Formula; Symmetry; Functional; Volume per atom [Å3/atom]; lab value
lithium metagermanate; Cmc2_1; DFT (PBE); 11.0; volume = 10.66 Å³/atom (diffraction)
Cu3Ni2; I4/mmm; DFT (PBEsol); 10.9; -
Ni2Fe; P2/m; PET-OMat-S (machine-learned potential); 11.1; -
Ni3Fe3O8; R-3m; CHGNet 0.3.0 (machine-learned potential); 10.8; -